vdW-DF-cx predicts that YScIn2N4 (R3m) has a theoretical minimum direct energy gap of 1.394 eV.
SG4 gives CdCaOS (P6_3mc) a theoretical band-gap energy of 1.7 eV.
MACE-MPA-0 (machine-learned potential) gives Ir7Zr (Fm-3m) a compression modulus of 334 GPa.
PET-MAD-S 1.6+D3(BJ) (machine-learned potential) gives Te2O3F2 (P-1) (-1% equibiaxial strain in (001)) a volume of 14 A^3/atom.
HSE06 predicts that GaNi2La2As (P-6m2) has a formation energy of -0.9 eV/atom.
LDA gives Al3Ga2Ti (P-4m2) a density of states N(E) averaged over approximately EF ± 0.2 eV of 0.401 states/eV per atom.
r²SCAN+D3(BJ) predicts that LuYO3 (Pnma) (remark: without LO-TO splitting) has a maximum zone-center phonon frequency (no LO-TO splitting) of 663 1/cm.
PBEsol predicts that Co2Ca2BSi (Immm) (-2% equibiaxial strain in (100)) (remark: doubtful) has an elastic strain energy of 6.107 meV atom⁻¹.
PBEsol predicts that Ac4Se3STe2 (Cm) (+1% uniaxial strain parallel to [010]) has an elastic strain energy of 0.448 meV atom⁻¹ and a uniaxial stress (tension positive) of 0.427 GPa.
SCAN+rVV10 gives AuZrMgLi (F-43m) a formation energy of -0.6 eV/atom.
HSE06 predicts that Sr4H3F5 (P-43m) has a theoretical band-gap energy of 6.1 eV.
LAK gives CaCu5-type Pt5Sr (-2.4% equibiaxial strain in (10-10)) a density of states N(E) averaged over approximately EF ± 0.2 eV of 0.517 states/eV per atom.
WC gives PbHgCu2S4 (I-42m) (+2% equibiaxial strain in (001)) a density of states N(E) averaged over approximately EF ± 0.2 eV of 0.293 states/eV per atom, an elastic strain energy of 2.927 meV atom⁻¹ and an average of the two in-plane principal stresses (tension taken as positive) of 1.036 GPa.
PBEsol predicts that AlInN2 (R3m) (-0.8% equibiaxial strain in (10-10)) has a lowest Γ-point phonon frequency excluding acoustic modes (imaginary reported as negative) of 135.8 1/cm, a direction-averaged lattice contribution to the thermal conductivity at 300 K of 83.16 W m⁻¹ K⁻¹, a basal-plane (⊥ c) lattice thermal conductivity at T = 300 K of 92.54 W m⁻¹ K⁻¹, a c-axis κ_lat at 300 K of 64.40 W m⁻¹ K⁻¹ and an average lattice thermal conductivity of the isotopically pure crystal at 300 K of 84.10 W m⁻¹ K⁻¹.
r²SCAN predicts that InPtAu2 (I4/mmm) has a theoretical band-gap energy of 0.0 eV.
r²SCAN predicts that HfSe2 (P21/c) (remark: without LO-TO splitting) has a maximum zone-center phonon frequency (no LO-TO splitting) of 245 1/cm.
PBEsol gives Hg7Se2Te5 (R3m) a volume of 33 A^3/atom.
SevenNet-0 (machine-learned potential) gives tantalum pentoxide (Ta2O5) (Cmmm) (+3.6% equibiaxial strain in (100)) a volume of 15 A^3/atom. Measurements on unstrained Ta2O5 (Pmmm) find a volume of 12.73 Å³/atom (diffraction).
r²SCAN gives Ge2SSeTe2 (P3m1) (remark: doubtful: it includes the strain energy of another functional's geometry) a formation energy of 0.0 eV/atom.
PBEsol predicts that Al2Ru (Fm-3m) (remark: without LO-TO splitting) has a maximum zone-center phonon frequency (no LO-TO splitting) of 325 1/cm.
rVV10 gives GaInAg2Ti2 (P-6m2) a density of states N(E) averaged over approximately EF ± 0.2 eV of 0.959 states/eV per atom.
r²SCAN gives MoPt4 (I4/m) (+1% biaxial strain in the (001) plane) a lattice constant a of 6.299 angstrom, a c-axis length of 3.862 angstrom, a density ρ of 18.99 g/cm^3, a ⟨dNN⟩ of 2.742 angstrom, a shortest Mo–X distance (X in the first shell) of 2.754 angstrom and a maximum first-shell bond length around molybdenum of 2.820 angstrom.
PBEsol+D3 predicts that GaB2P2Sb (P3m1) has a volume of 16 A^3/atom.
r²SCAN gives Al4RhRu3 (Cmmm) an electrical resistivity at 300 K of 9 μΩ-cm.